First-principles data

SevenNet-0 (machine-learned potential) predicts that Ta8C5 [R-3m] has a shear modulus (Hill average) of 93.67 GPa, a Young's modulus (Hill average) of 252.5 GPa, an elastic constant C11 of 398.3 GPa, an elastic constant C12 of 200.1 GPa, an elastic constant C13 of 223.9 GPa and an elastic constant C33 of 402.1 GPa.
DFT (PBEsol) predicts that TiMo3N2 [Imm2] (+0.75% shear strain between [010] and [100]) has a mean distance to the nearest neighbour of 2.065 Å, a shortest distance from Mo to its first shell of neighbours of 2.069 Å and a longest distance from Mo to its first shell of neighbours of 2.116 Å.
PET-OMat-S (machine-learned potential) predicts that GaB4P5 [Cm] has a volume of 13 Å³ per atom.
DFT (PBEsol) gives an atomically thin sheet of ZrSeTe a density of states within about 0.2 eV of the Fermi level of 0.272 states/eV per atom.
MACE-MPA-0 (machine-learned potential) predicts that ordered Mg0.75Zn0.25O [Imm2] has a volume of 11 Å³ per atom.
DFT-LDA gives alpha-Ta2C [P-3m1] a density of states at the Fermi level of 0.226 states/eV per atom and a mean Fermi velocity of 4.112 10⁵ m/s.
As measured, unstrained BP (F-43m) has a volume of 11.77 Å³/atom (diffraction). GFN1-xTB (tight binding) gives boron phosphide [P6_3/mmc] (+0.5% uniaxial strain along [1-100]) a volume of 16 Å³ per atom.
r2SCAN meta-GGA predicts that TaW [P2/m] has a lattice constant a of 2.814 Å, a lattice constant b of 4.565 Å, a lattice constant c of 10.50 Å, a density of 18.02 g/cm³, a mean distance to the nearest neighbour of 2.750 Å and a β of the conventional cell of 94.60 °.
r2SCAN meta-GGA predicts that ordered Si0.5Ge2.5N4 [Pm] (-0.8% biaxial strain in the (001) plane) has a mean electron mass of 0.30 electron masses.
LDA (VWN) gives TiVSi4 [Amm2] (+3.6% biaxial strain in the (001) plane) a density of states within about 0.2 eV of the Fermi level of 0.546 states/eV per atom.
SevenNet-l3i5 (machine-learned potential) gives HfMoN2 [P-3m1] (+1.6% biaxial strain in the (11-20) plane) an energy relative to the unstrained cell of 8.759 meV/atom and a mean in-plane stress, positive in tension of 7.942 GPa.
DFT (PBEsol) gives Ga4N2PAs [Pm] a volume of 16 Å³ per atom.
DFT (PBE) gives SnHfNb2S8 [P3m1] a density of states within about 0.4 eV of the Fermi level of 0.331 states/eV per atom.
PBE+D3(BJ) predicts that Au5Sb [R32] (+1.6% biaxial strain in the (0001) plane) (remark: doubtful) has a density of states within about 0.2 eV of the Fermi level of 0.245 states/eV per atom.
LAK gives hexagonal diamond silicon [P6_3/mmc] (-1% biaxial strain in the (10-10) plane) an energy relative to the unstrained cell of 3.097 meV/atom and a mean in-plane stress, positive in tension of -2.440 GPa.
HSEsol predicts that NaMnAsO4 [Pnma] (remark: not the ground state) has a calculated band gap of 2.9 eV.
SevenNet-l3i5 (machine-learned potential) gives L12 MnPt3 [Pm-3m] a lowest optical phonon at the zone centre (negative if imaginary) of 109.2 cm⁻¹.
PET-OMAD-S (machine-learned potential) gives TaWMo2 [P2/m] a volume of 16 Å³ per atom.
DFT-LDA gives ordered MnSe0.5Te0.5 [R3m] (spins ferromagnetic) a net moment of 2.4 μB per atom.
In the lab, BN (cubic, F-43m) shows a shear modulus of 405 GPa (polycrystal, 298 K, binderless sintered, grain size 2-12 um). In the lab, BN (hexagonal, P63/mmc) shows a Young's modulus of 33.9 GPa (ceramic, 296 K, hot-pressed, anisotropic, perpendicular direction). GFN1-xTB (tight binding) predicts that rhombohedral boron nitride has a shear modulus (Hill average) of 78.82 GPa, a Young's modulus (Hill average) of 195.6 GPa, an elastic constant C11 of 838.5 GPa, an elastic constant C12 of 238.8 GPa and an elastic constant C13 of 1.17 GPa.
DFT (PBE) predicts that V4Mn3Fe5 [P6_3/mmc] has a net moment of 0.1 μB per atom.
PBE+SOC predicts that ZrSiC2 [P63mc] has a mean electron mass of 0.23 electron masses.
DFT (PBE) gives an atomically thin sheet of hafnium disulfide an ionization potential of 6.4 eV.
DFT (PBEsol) gives orthorhombic PtSi [Pnma] (at 3 GPa) a density of states within about 0.2 eV of the Fermi level of 0.229 states/eV per atom.
r2SCAN meta-GGA gives PbSi7 [Pm] a mean distance from the Pb site to its 4 nearest neighbours of 2.594 Å.
DFT (PBEsol) predicts that Cd6S4SeTe [P3m1] has an energy of formation of -0.6 eV per atom.
r2SCAN meta-GGA gives LuYAl2O6 [R32] a calculated smallest direct gap of 6.051 eV.
GFN1-xTB (tight binding) gives SnGeSi [P3m1] (-1.2% uniaxial strain along [0001]) a volume of 26 Å³ per atom.
DFT (PBEsol) predicts that Al3P2As [P3m1] (remark: doubtful: it includes the strain energy of another functional's geometry) has an energy of formation of -0.5 eV per atom.
DFT (PBE) gives LiMgPt4 [P-6] (+3.6% biaxial strain in the (0001) plane) a volume of 16 Å³ per atom.
SevenNet-0 (machine-learned potential) gives RuCoSn2 [P2_1] (+0.5% biaxial strain in the (010) plane) a volume of 17 Å³ per atom.
DFT (PBE) predicts that ordered Al0.25Ga0.75Sb [P3m1] (at 4 GPa) has a volume of 28 Å³ per atom.